Calculated properties

crystal; symmetry; experiment; method; theoretical smallest valence-to-conduction band separation at the same k-point [eV]
Li2MgGeO4; Pmn21; band gap 5.47 eV (orthorhombic Pmn2_1, powder, 300 K, diffuse reflectance spectroscopy); DFT-HSE06; 5.81